DFT results

C49 ZrSi2, -3% uniaxial deformation along [100]
functional: PBEsol
electronic DOS in a window of about ±0.2 eV centered on the Fermi energy: 0.211 states/eV per atom
elastic strain energy: 9.566 meV per atom
uniaxial stress (tension positive): -6.261 GPa

cubic TiCu2Al (Fm-3m, no. 225), biaxially strained by +2% in the (110) plane
functional: LDA
remark: without LO-TO splitting
maximum zone-center phonon frequency (no LO-TO splitting): 307 cm-1

β-Mg2V2O7, biaxially strained by -1% in the (010) plane
functional: PBEsol
computed lowest direct bandgap: 2.769 eV

NaSrCaInBr6 (R3), on the lattice of NaCaCdInBr6
functional: PBEsol
static ε_r: 8

tetragonal YSc3In4 (I4/mmm, no. 139)
functional: PBEsol
lowest zone-center optical phonon frequency (negative if imaginary): 37.56 cm-1

rhombohedral B7P2N3Sb2 (R3m, no. 160)
functional: PET-MAD-S 1.6 (machine-learned potential)
atomic volume: 11 Å3/atom

trigonal GeBi4STe6 (P-3m1, no. 164)
functional: LDA
formation energy: -0.2 eV atom⁻¹

trigonal BiAgSeS (P3m1, no. 156)
functional: r2SCAN
remark: without LO-TO splitting
maximum zone-center phonon frequency (no LO-TO splitting): 287 cm-1

monoclinic In2PbBr2I2 (C2/m, no. 12), +2.4% biaxial strain parallel to (100), zero out-of-plane strain
functional: r2SCAN
mean nearest-neighbor separation: 3.204 Å
minimum distance from Pb to its nearest neighbors: 3.080 Å
largest Pb–ligand distance in the first coordination shell: 3.260 Å

rock-salt InN
functional: PBEsol
atomic volume: 13 Å3/atom
observed: InN (P63mc): volume 15.39 Å³/atom (diffraction)

2H-CuGaO2
functional: r2SCAN
G_H: 66.13 GPa
aggregate Young's modulus Y (VRH): 176.3 GPa
relative energy E_rel (reference: R-3m structure): -0.06 meV per atom
Hill-averaged Poisson ratio: 0.333
longitudinal sound speed in the polycrystalline material: 6.495 km/s

Ruddlesden-Popper Ba2ZrO4
functional: r2SCAN
remark: without LO-TO splitting
maximum zone-center phonon frequency (no LO-TO splitting): 533 cm-1

Nb3V2Cr (Cmmm), +2.4% biaxial strain in the (001) plane
functional: rMS-RPBEl
remark: doubtful: it relaxed to a cell whose proportions differ from the given one's by over 8%
electronic DOS in a window of about ±0.2 eV centered on the Fermi energy: 1.473 states/eV per atom
elastic strain energy: 12.58 meV per atom
mean in-plane normal stress in the tension-positive convention: 5.469 GPa

cubic HfAuZnIn (F-43m, no. 216)
functional: PBEsol
remark: doubtful: two programs disagree under PBEsol
λ_ep: 0.498

Ag2HgGeS4 (I-42m), -1% biaxial strain in the (001) plane
functional: HSE06
atomic volume: 23 Å3/atom

orthorhombic Rb3Ag2I5 (Immm, no. 71)
functional: r2SCAN
remark: without LO-TO splitting
maximum zone-center phonon frequency (no LO-TO splitting): 125 cm-1

orthorhombic La2AlZn (Cmmm, no. 65)
functional: r2SCAN
lattice parameter a: 5.280 Å
unit-cell parameter b: 5.284 Å
unit cell dimension c: 7.768 Å
crystal density: 5.673 g cm⁻³
mean nearest-neighbor separation: 3.269 Å
mean nearest-neighbour (NN) distance of zinc for a coordination number of 14: 3.486 Å

monoclinic In4N2PAs (Pm, no. 6), shear strain of +4.5% between the [010] and [001] directions
functional: MS-PBEl
electronic DOS in a window of about ±0.2 eV centered on the Fermi energy: 0.129 states/eV per atom

cubic MgTiCuZn (F-43m, no. 216)
functional: HSE06
remark: without LO-TO splitting
maximum zone-center phonon frequency (no LO-TO splitting): 286 cm-1

TaAu (P21/m), on the lattice of VAu
functional: PBEsol
remark: without LO-TO splitting
maximum zone-center phonon frequency (no LO-TO splitting): 236 cm-1

Rb2AuBr (Fm-3m)
functional: vdW-DF3-opt2
compression modulus: 17 GPa

Zr2SnS6 (P-3m1)
functional: HSE06
computed E_g: 1.7 eV

La2OS2 (P4/nmm)
functional: optB88-vdW
remark: doubtful: the gap is so narrow that the bands may be crossed or inverted
computed lowest direct bandgap: 0.094 eV

Ga2Al2As3Bi (R3m)
functional: PBEsol
atomic volume: 25 Å3/atom

Y2MnRe3Al4C2 (Fmmm)
functional: r2SCAN
net magnetization: 0.1 μB/atom

monoclinic GdVO4 (P2/c, no. 13), lattice fixed to that of GdTaO4
functional: r2SCAN
maximum site-projected spin moment: 6.940 μ_B

hexagonal ScZrNi4Ga2 (P-6m2, no. 187), lattice fixed to that of LaZrNi4Ga2
functional: HSE06
electronic DOS in a window of about ±0.2 eV centered on the Fermi energy: 0.566 states/eV per atom

monoclinic Au3Co2NiO6 (C2/m, no. 12)
functional: PBEsol
remark: not the ground state; doubtful: the cell and its end members may not have kept one structure
enthalpy of mixing ΔH_mix from the R-3m end members AuCoO2 and AuNiO2: -1.405 meV per atom

tetragonal IrPtSn4 (P4/mmm, no. 123)
functional: SCAN
electronic DOS in a window of about ±0.2 eV centered on the Fermi energy: 0.233 states/eV per atom

β-GaS (P63/mmc), +0.75% uniaxial strain along [0001]
functional: DD-r2SCANH
computed E_g: 2.8 eV
observed: unstrained GaS (P63/mmc): band gap 2.5 eV

tetragonal TaVSi2Sb2 (P4mm, no. 99)
functional: AM05
atomic volume: 17 Å3/atom

BaInBi (P3m1)
functional: PET-MAD-S 1.6 (machine-learned potential)
remark: without LO-TO splitting
maximum zone-center phonon frequency (no LO-TO splitting): 117 cm-1